First-principles data

Within HSE06, a (11-20) slab of rosiaite (lead metaantimonate) (5.4 Å film) is found to have a calculated minimum vertical band gap of 3.921 eV.
A (11-20) slab of trigonal ZnMgSSe (P3m1, No. 156) (6.0 Å film) was studied in r2SCAN, where its calculated minimum vertical band gap equals 3.224 eV.
A (11-20) slab of rhombohedral ordered GaAs0.4Sb0.6 (R3m, No. 160) (6.4 Å film) was studied in PBE, where its calculated minimum vertical band gap equals 0.462 eV.
A (0 0 1) slab of tetragonal ordered Ge0.5Si0.5O2 (P-42_1m, No. 113) (16.7 Å film) was studied in HSE06, where its calculated minimum vertical band gap equals 2.763 eV.
The (10-10) surface of wurtzite ZnO (P63mc) (11.4 Å film) was studied in PBE+D3, where its calculated minimum vertical band gap equals 0.900 eV. In the lab, bulk ZnO (wurtzite, P63mc) shows a band gap of 3.35 eV (300 K, direct).
A sheet of 4H-lead diiodide (3 layers) was studied in RPBE+D3, where its calculated minimum vertical band gap equals 2.454 eV. In experiments on PbI2 (P63mc), the optical gap is 2.58 eV (nanostructure, 3 layers, 3 nm, 4 K, exciton photoluminescence peak wavelength).
Within PBEsol, trigonal MgCdSSe (P3m1, No. 156) is found to have a calculated minimum vertical band gap of 1.625 eV.
Within r²SCAN+D3(BJ), the (100) surface of SiO2 (P21) (13.0 Å film) is found to have a calculated minimum vertical band gap of 2.625 eV. In experiments on bulk SiO2 (P42/mnm), the optical gap is 8.75 eV (single crystal, 290 K, optical absorption threshold).